Compound; Symmetry; Case; Theory; Remark; Result; lab value
ZrTaCrC; P-6m2; -; TPSS; -; "electronic DOS in a window of about ±0.2 eV centered on the Fermi energy 1.126 states/eV per atom; spin polarisation near the Fermi level -4.20 %; maximum site-projected spin moment 1.104 μB"; -
Sr₂Ti₂Sb₂OF₂; I4/mmm; -; optB88-vdW; -; average volume per atom 20.0 Å3/atom; -
RuCoNi₂Si₈; R-3m; at 9 gigapascals; HISS; -; average volume per atom 12.4 Å3/atom; -
Nb2CoAl3; R-3m; -; PBEsol; -; electronic DOS in a window of about ±0.2 eV centered on the Fermi energy 0.800 states/eV per atom; -
Ta₈Nb₂MoW; I4/mmm; -; PBEsol; -; electronic DOS in a window of about ±0.4 eV centered on the Fermi energy 1.136 states/eV per atom; -
TiRhPtCu; Pmmm; at 6 GPa; r2SCAN; -; "lattice constant a 3.497 Å; b 3.843 Å; lattice parameter c 4.004 Å; density ρ 12.63 g cm⁻³; mean NN distance 2.598 Å"; -
RbY₂TlSe₄; P-6m2; (11-20) plane strained biaxially by +2%; PBEsol; -; computed minimum direct band gap 2.375 eV; -
vacancy-ordered double perovskite cesium chlorostannate; -; -; HSE03; -; computed bandgap 3.76 eV; optical gap = 4.66 eV (diffuse reflectance)
Ga₂B₂N₃Sb; R3m; -; rev-vdW-DF2; -; electronic DOS in a window of about ±0.2 eV centered on the Fermi energy 0.115 states/eV per atom; -
niobium trialuminide; Pm-3m; -; PBEsol; -; incompressibility 130 GPa; -
Cd₃MnS₃Se; P4/mmm; -; PET-OMat-S (machine-learned potential); "not the ground state; without LO-TO splitting"; ω_max(Γ) 234 cm⁻¹; -
Cd₂HgMgTe₄; Cm; -; PET-OMat-S (machine-learned potential); -; formation energy from the elements -0.49 eV atom⁻¹; -
uranium digermanide; Cmmm; -; HSE06; -; "electronic DOS in a window of about ±0.2 eV centered on the Fermi energy 0.449 states/eV per atom; spin polarisation near the Fermi level 3.85 %; maximum site-projected spin moment 1.790 μB"; ordered moment = 1.4 μB (orthorhombic, for U, quoted from earlier experiment)
Ta₃Rh₅; Cmmm; -; revTPSS; -; electronic DOS in a window of about ±0.2 eV centered on the Fermi energy 0.802 states/eV per atom; -
GeIn2S4; C2/m; -; r2SCAN; -; formation energy from the elements -0.56 eV atom⁻¹; -
BiMn₂F₉; P-3m1; -; PET-OMat-S (machine-learned potential); -; "Voigt–Reuss–Hill shear modulus 23.51 GPa; isotropic Young's modulus in the Voigt–Reuss–Hill (VRH) scheme 64.09 GPa; VRH Poisson's ratio 0.363; polycrystalline longitudinal sound velocity 5.311 km/s; shear sound speed (polycrystalline) 2.464 km/s; Debye characteristic temperature from elastic data 318.2 K"; -